We ran PBEsol on Al1 B1 P2 in P3m1 and found that its V/N is 15.8 Å3/atom.

We ran PBEsol on C1 Si6 in R3m and found that its V/N is 17.1 Å3/atom.

Experimentally, unstrained Tl2CdSnTe4 (I-42m) has a volume of 32.02 Å³/atom (175 K, diffraction). We ran MACE-MPA-0 (machine-learned potential) on Tl2CdSnTe4 in I-42m (-1.5% uniaxial strain along [110]) and found that its V/N is 35.0 Å3/atom.

When Se1 Te1 W1 in P6<sub>3</sub>mc is calculated with r²SCAN+rVV10, the V/N is 23.0 Å3/atom.

We ran PBE on Cu1 F4 Tl1 in R-3m and found that its V/N is 13.8 Å3/atom.

We ran r2SCAN on TaNb4N5 in Amm2 (-1.6% biaxial strain in the (001) plane) and found that its V/N is 10.6 Å3/atom.

When O5 Ta1 V1 (Pnma) at ambient pressure is measured, the volume is 16.19 Å³/atom (diffraction). When O5 Ta1 V1 in Pm (at p = 4.5 GPa) is calculated with PBEsol, the V/N is 11.8 Å3/atom.

When Sr3Ni2O5 in Immm (-1.2% biaxial strain in the (100) plane) is calculated with PET-OMat-S (machine-learned potential), the V/N is 14.0 Å3/atom.